First-principles data

We ran HSE06 on triclinic Bi<sub>7</sub>ScTi<sub>6</sub>O<sub>24</sub> (space group P1, triclinic) and found that its calculated least direct gap is 3.79 eV, its calculated band gap with spin-orbit coupling is 3.18 eV and its calculated least direct gap with spin-orbit coupling is 3.39 eV. We ran r2SCAN on monoclinic CaZn<sub>3</sub>O<sub>4</sub> (space group Cm, monoclinic) and found that its mean Bader charge (Ca) is 1.52 e, its mean Bader charge (Zn) is 1.26 e and its mean Bader charge (O) is -1.32 e. When InGaAl2Br8 (space group P-3m1) is calculated with r2SCAN+rVV10, the nearest neighbours (Al–Br) is 2.27 Å, the nearest neighbours (Ga–Br) is 3.07 Å and the nearest neighbours (In–Br) is 3.37 Å. Measurements on CaCO3 (R-3c) find an electronic permittivity of 2.63 (in the basal plane, infrared reflectance). Measurements on CaCO3 (calcite) find a refractive index of 1.658 (at 589 nm, one index of a birefringent crystal). Measurements on CaCO3 (calcite, R-3c) find a size of the birefringence of 0.17 (at 589 nm). We ran r2SCAN shifted to the HSE06 gap on monoclinic CaCO<sub>3</sub> (space group P2<sub>1</sub>, monoclinic) and found that its refractive index at long wavelengths is 1.64, its electronic permittivity is 2.67, its refractive index at 589 nm is 1.65, its birefringence at long wavelengths is 0.174, its birefringence at 589 nm is 0.182 and its Abbe number is 66.